cubic strontium difluoride, -1% (110) biaxial strain by DFT-PBEsol -> volume 15.8 Å³ per atom [measured: unstrained SrF2 (Fm-3m): volume = 16.26 Å³/atom (diffraction)]
WN in F-43m by rSCAN -> volume 12.4 Å³ per atom [measured: WN (P-6m2): volume = 10.23 Å³/atom (diffraction)]
CrSeO5 in P4/n by PBE+U -> volume 11.6 Å³ per atom
Zr3Si3N8 in Pm by DFT-PBE -> volume 13.8 Å³ per atom
Hg2H in P-3m1 by DFT-PBEsol -> volume 17.3 Å³ per atom
Ru6GeAs in R-3m by DFT-PBEsol -> volume 13.8 Å³ per atom
Sn3Zn2S5 in I4/mmm by SevenNet-l3i5 (machine-learned potential) -> volume 22.2 Å³ per atom
TiMoAl2 in Pmmm, under an applied pressure of 3 GPa by DFT-PBEsol -> volume 15.0 Å³ per atom